Computed values

Task: estimate the HSE result for ordered Si$_{0.5}$Ge$_{0.125}$Sn$_{0.375}$ (Cmm2, orthorhombic) (biaxial ε$_{∥}$ = +1.5%, (001) plane) (remark: doubtful).
Answer: theoretical direct gap E$_{g}$,dir 0.241 eV

Q: What does DD-RSH-CAM give for KLiPdF$_{6}$ (P312, trigonal)?
A: The theoretical direct gap E$_{g}$,dir is 9.304 eV.

Task: estimate the HSE result for ordered Mo$_{0.25}$W$_{0.75}$O$_{3}$ (Pm, monoclinic) (biaxial ε$_{∥}$ = +0.8%, (001) plane) (remark: doubtful: two programs disagree under PBEsol).
Answer: theoretical direct gap E$_{g}$,dir 2.393 eV

Q: What does HSE give for Pb4MgS3Se2 (I4mm) (on the lattice of Pb4CdS3Se2)?
A: The theoretical direct gap E$_{g}$,dir is 1.257 eV.

Task: estimate the DD-r2SCANH result for CaMgTl$_{2}$BrCl$_{5}$ (P1, triclinic) (1 GPa).
Answer: theoretical direct gap E$_{g}$,dir 5.695 eV

Q: What does PBEsol0 give for Ca$_{4}$BiTe$_{2}$Br (I4/mmm, tetragonal) (0.5 GPa)?
A: The theoretical direct gap E$_{g}$,dir is 2.266 eV.

Task: estimate the ωB97X result for SrAl$_{2}$Te$_{4}$ (I422, tetragonal) (biaxial ε$_{∥}$ = -2.25%, (001) plane).
Answer: theoretical direct gap E$_{g}$,dir 6.582 eV

Task: estimate the GW (G₀W₀@r2SCAN) result for WS$_{2}$ (P6$_{3}$/mmc, hexagonal) (at the lattice parameters of WSe$_{2}$).
Answer: theoretical direct gap E$_{g}$,dir 1.901 eV
In the lab, unstrained WS2 (P63/mmc) shows a smallest direct gap of 2.0 eV (300 K, A exciton transition energy, exciton binding not added).

Q: What does HSE give for In$_{4}$GeSb$_{2}$Te (I$\bar{4}$2m, tetragonal)?
A: The theoretical direct gap E$_{g}$,dir is 0.316 eV.

Q: What does MN15 give for HfGeO$_{4}$ (I4$_{1}$/a, tetragonal)?
A: The theoretical direct gap E$_{g}$,dir is 8.447 eV.

Task: estimate the DD-r2SCANH result for half-Heusler LiCaP (F$\bar{4}$3m, cubic).
Answer: theoretical direct gap E$_{g}$,dir 3.330 eV

Task: estimate the r²SCAN result for Na$_{2}$CaMgAs$_{2}$ (P$\bar{4}$m2, tetragonal).
Answer: theoretical direct gap E$_{g}$,dir 1.592 eV

Task: estimate the r2SCAN+D4 result for coesite (SiO$_{2}$) (C2/c, monoclinic) ((010) biaxial strain, ε$_{∥}$ = +1%, ε$_{⊥}$ = 0).
Answer: theoretical direct gap E$_{g}$,dir 6.552 eV
When unstrained SiO2 (P42/mnm) is measured, the optical gap is 8.75 eV (single crystal, 290 K, optical absorption threshold).

Task: estimate the HSE result for Ag$_{2}$ZnSiSSe$_{3}$ (Cm, monoclinic) ((100) biaxial strain, ε$_{∥}$ = -2.4%, ε$_{⊥}$ = 0).
Answer: theoretical direct gap E$_{g}$,dir 1.820 eV, E$_{strain}$ 11.71 meV per atom and average of the two in-plane principal stresses (tension taken as positive) -3.455 GPa

Q: What does HSE06+D3(BJ) give for KSnFI$_{2}$ (P2$_{1}$/m, monoclinic) (biaxial ε$_{∥}$ = -3%, (001) plane)?
A: The theoretical direct gap E$_{g}$,dir is 3.475 eV, the E$_{strain}$ is 6.203 meV per atom and the average of the two in-plane principal stresses (tension taken as positive) is -1.173 GPa.

Task: estimate the HSE result for Ag$_{2}$CdGeSeTe$_{3}$ (Cm, monoclinic) (ε = +2% along [100], all other strain components zero).
Answer: theoretical direct gap E$_{g}$,dir 0.582 eV, E$_{strain}$ 2.444 meV per atom and stress along the uniaxial loading direction (positive for tension) 1.288 GPa